| crystal | symmetry | system | method | remark | enthalpy of formation [eV per atom] | experimental value |
|---|---|---|---|---|---|---|
| KH2OCl3 | Pc, #7 | - | MS2 | doubtful: it includes the strain energy of another functional's geometry | -1.02 | - |
| AlB3N4 | P-6m2 | - | rVV10 | - | -0.67 | - |
| Bi2P2Te2S | P2/m | - | DFT (PBEsol) | - | 0.10 | - |
| As2Se3 | P21/c, #14 | - | PBE+D3(BJ) | - | -0.09 | formation enthalpy -86.11 kJ/mol (powder, 298.15 K, fluorine combustion calorimetry) |
| Al10Sb5PAs4 | P1, #1 | - | r2SCAN meta-GGA | doubtful: it includes the strain energy of another functional's geometry | -0.42 | - |
| HfGe2Si3N8 | Cm, #8 | - | DFT (PBE) | doubtful: it includes the strain energy of another functional's geometry | -0.49 | - |
| PbGeBr2I2 | P2/m, #10 | freestanding sheet, 1L nanosheet | DFT-LDA | doubtful: it includes the strain energy of another functional's geometry | -0.93 | - |
| ScGaO3 | R-3, #148 | - | r2SCAN+rVV10 | - | -2.99 | - |
| GeSiO4 | P21/c, #14 | - | DFT (PBE) | - | -2.08 | - |
| monoclinic CoSb2 | P21/c | - | PET-OMat-S (machine-learned potential) | - | -0.16 | formation enthalpy -54 kJ/mol (298 K) |
| InGa2P3 | Imm2, #44 | - | WC | doubtful: it includes the strain energy of another functional's geometry | -0.32 | - |
| Y3Sc2AlN6 | P3m1, #156 | - | DFT-LDA | doubtful: it includes the strain energy of another functional's geometry | -2.23 | - |
| Li2BaSrB6S12 | P1, #1 | - | DFT (PBE) | - | -0.93 | - |
| YTaBr8 | P2 | - | DFT-LDA | - | -1.59 | - |
| CuPt-ordered InAlP2 | R3m, #160 | - | DFT (PBE) | - | -0.40 | - |
| HfPtSe2Te2 | Pm | - | DFT-LDA | doubtful: it includes the strain energy of another functional's geometry | -0.66 | - |
| AlGa3Sb4 | P-43m, #215 | - | SevenNet-l3i5 (machine-learned potential) | - | -0.14 | - |
| Sb2Se2Te | R3m, #160 | freestanding sheet, 1L nanosheet | r2SCAN+D3(BJ) | doubtful: it includes the strain energy of another functional's geometry | -0.17 | - |
| Ba3SrAg8As8 | I4/mmm, #139 | - | DFT (PBE) | - | -0.49 | - |
| Hf3TaWC5 | Imm2, #44 | - | PET-MAD-S 1.6 (machine-learned potential) | - | -0.81 | - |
| Nb2W2Mo | C2/m, #12 | - | SevenNet-l3i5 (machine-learned potential) | - | -0.11 | - |
| In2Ga3N5 | C2, #5 | - | r2SCAN meta-GGA | - | -0.39 | - |
| In2SeS | P3m1, #156 | - | PBE+D3(BJ) | - | -0.54 | - |
| HfNbS4 | P2/m, #10 | freestanding sheet, 1L nanosheet | DFT-LDA | doubtful: it includes the strain energy of another functional's geometry | -1.35 | - |